compound  space group  case  theory  result  experiment
Pb₃GeSe₄  I4/mmm  -  DFT-PBEsol  compression modulus 56 GPa  -
Hf3VS2Se6  P3m1  -  rev-vdW-DF2  a-axis length 3.634 Å; lattice parameter c 24.02 Å; ρ 6.795 g/cm3; mean nearest-neighbour (NN) spacing 2.590 Å  -
dialuminum tritelluride  Imm2  with the lattice vectors of Ga₂Te₃  MS1  calculated lowest direct band-gap energy E_dir 1.417 eV  unstrained Al2Te3 (hexagonal, P63mc): band gap = 2.2 eV
Ag6GeSO8  I41/amd  -0.5% biaxial strain in the (001) plane  MS-PBEl  volume 14.3 Å³/atom  unstrained Ag6GeSO8 (I41/amd): volume = 14.42 Å³/atom (diffraction)
Zr₅Ru₄In  P4/mmm  uniaxial strain ∥ [100]: +2.4%  mBEEF  volume 18.3 Å³/atom  -
YIn₃N₄  Pm-3m  -  DFT (LDA)  DOS within ~0.2 eV of EF 0.091 states/eV per atom; VRH shear modulus G 110.1 GPa; VRH-averaged elastic modulus E 275.3 GPa; C11 313.6 GPa; C12 118.4 GPa; C44 119.4 GPa  -
Na₂H₂Te  C2/c  -  AM05  softest optical mode frequency at q = 0 (negative if unstable) 51.08 cm-1  -
In₂Ga₄Te₅Se  Cm  (010) biaxial strain, ε = -3%  PET-MAD-S 1.6+D3(BJ) (machine-learned potential)  volume 29.6 Å³/atom  -